Simulation summary

At the PBE+D3 level, ordered AlP$_{0.5}$As$_{0.25}$Sb$_{0.25}$ (Cm) (remark: doubtful) shows an average electron effective mass of 0.34 m0.
According to DFT (PBEsol), ordered Cs$_{0.5}$K$_{0.5}$CaAs (Pmmm) has a cell volume per atom of 37 A^3/atom.
According to HSE06@PBE, InAlSb2 (P3m1) has a calculated direct band gap of 1.123 eV.
According to DFT (PBE), PtMn (P4/mmm) (at 10 GPa, started as P4/mmm) has a magnetic moment of 2.2 μB per atom.
At the optB88-vdW level, ScSbSeTe2 (R3m) shows an enthalpy of formation of -0.8 eV per atom.
At the revTPSS level, rock-salt HfN (Fm-3m) shows an electronic density of states near the Fermi level (within about 0.2 eV) of 0.304 states/eV per atom and a mean carrier speed at the Fermi energy of 10.87 10⁵ m/s.
According to DFT (PBEsol), SnSi$_2$CGe$_2$ (P3m1) has an elastic stiffness constant C$_{44}$ of 50.58 GPa, a ν$_{VRH}$ of 0.236, an empirically predicted hardness H$_V$ of 8.688 GPa, a polycrystalline longitudinal elastic wave velocity v$_l$ of 5.919 km s⁻¹, a transverse elastic wave velocity in the polycrystal of 3.481 km s⁻¹ and a Debye temperature (elastic) of 427.8 K.
At the DFT (PBEsol) level, Ti$_4$Ru$_5$Ni (P4/mmm) shows a cell volume per atom of 14 A^3/atom.
According to DFT (PBE), TiNbN2 (P4/mmm) has an electronic density of states near the Fermi level (within about 0.2 eV) of 0.485 states/eV per atom, a mean carrier speed at the Fermi energy of 7.389 10⁵ m/s and a total energy with respect to the P2/m structure of 13.47 meV atom⁻¹.
At the DFT (PBE) level, Be$_2$Ti$_3$FeC (Fd$\bar{3}$m) shows a cell parameter a of 10.95 Å.
According to SevenNet-l3i5 (machine-learned potential), Hf4CrN5 (I4/m) has an enthalpy of formation of -1.5 eV per atom.
At the rev-vdW-DF2 level, ZnCuO2 (P4mm) shows a cell volume per atom of 13 A^3/atom.
At the DFT (r2SCAN) level, 2H-WSe2 (P63/mmc) (-0.75% biaxial strain in the (0001) plane) shows a calculated direct band gap of 1.742 eV. Measurements on unstrained WSe2 (P63/mmc) find a smallest direct gap of 1.62 eV (300 K, piezoreflectance).
According to DFT (PBE), Tl$_6$Sb$_5$Bi (P$\bar{4}$m2) has a calculated band gap E$_g$ of 0.0 eV.
At the PBEsol+D3(BJ) level, AuSn$_2$Sb$_2$ (C222) (uniaxially strained by -2.25% along [100], zero transverse strain) shows a calculated band gap E$_g$ of 0.0 eV.
According to DFT (PBE), Na3Li3Bi2 (P3m1) has an elastic stiffness constant C$_{33}$ of 47.75 GPa and an elastic stiffness constant C$_{44}$ of 7.75 GPa.
According to WC, cubic Ag2O (Pn-3m) has a cell volume per atom of 17 A^3/atom. As measured, it has a volume of 17.98 Å³/atom (diffraction).
At the HSEsol level, BiHF$_2$ (P4/mmm) (remark: doubtful: the step to a band edge, which was taken from another method's bands, may not hold here) shows a calculated band gap E$_g$ of 0.0 eV.
According to r²SCAN+rVV10, Sn$_2$CSi (P2$_1$/m) (remark: doubtful: it includes the strain energy of another functional's geometry) has an enthalpy of formation of 0.5 eV per atom.
At the DFT (PBE) level, Sb3Ga4As7 (R3m) (remark: doubtful: the cells may differ in a second way, such as a distortion that only some of them made, so their differences needn't come from the stated change) shows a cell volume per atom of 25 A^3/atom.
According to DFT (PBE), WMoO4 (P21/c) (on the lattice of WTiO4) has an electronic density of states near the Fermi level (within about 0.4 eV) of 0.465 states/eV per atom.
At the DFT (PBE) level, TiAg (Pm$\bar{3}$m) (lattice fixed to that of LuAg) shows a bulk modulus of 21 GPa.
According to PET-OMat-S (machine-learned potential), LiIn$_2$H$_6$ (P321) (remark: without LO-TO splitting) has a highest phonon wavenumber at q = 0 (without LO–TO splitting) of 1101 cm⁻¹.
At the DFT (PBEsol) level, ordered Sn$_{0.5}$Si$_{0.5}$O$_2$ (Imm2) shows an average electron effective mass of 0.73 m0.